Calculated properties

Experimentally, unstrained Mg2Si (Fm-3m) has a volume of 21.34 Å³/atom (diffraction). Calculations on Mg2Si (space group Fm-3m) (+1.2% uniaxial strain along [111]) with rSCAN yield a volume per atom of 21 Å^3/atom.
Calculations on AlCuTe2 (space group I-42d, #122) with GGA-PBEsol yield a volume per atom of 27 Å^3/atom.
Calculations on ordered Hf0.5Zr1.5AlC (space group P3m1, #156) with GGA-PBE yield a volume per atom of 17 Å^3/atom.
With GGA-PBE, we obtain for Nb3Ni (space group Pm-3m) a volume per atom of 16 Å^3/atom.
Calculations on Ti2CuIn (space group I4/mmm) with MACE-MPA-0 (machine-learned potential) yield a volume per atom of 17 Å^3/atom.
With PET-OMAD-S (machine-learned potential), we obtain for CuZnY2 (space group Fm-3m, #225) a volume per atom of 21 Å^3/atom.
With PET-OMat-S (machine-learned potential), we obtain for Al2AsSb (space group P-4m2) (+1% biaxial strain in the (001) plane) a volume per atom of 27 Å^3/atom.
With PET-OMAD-S (machine-learned potential), we obtain for ZrHf2C3 (space group I4/mmm, #139) a volume per atom of 12 Å^3/atom.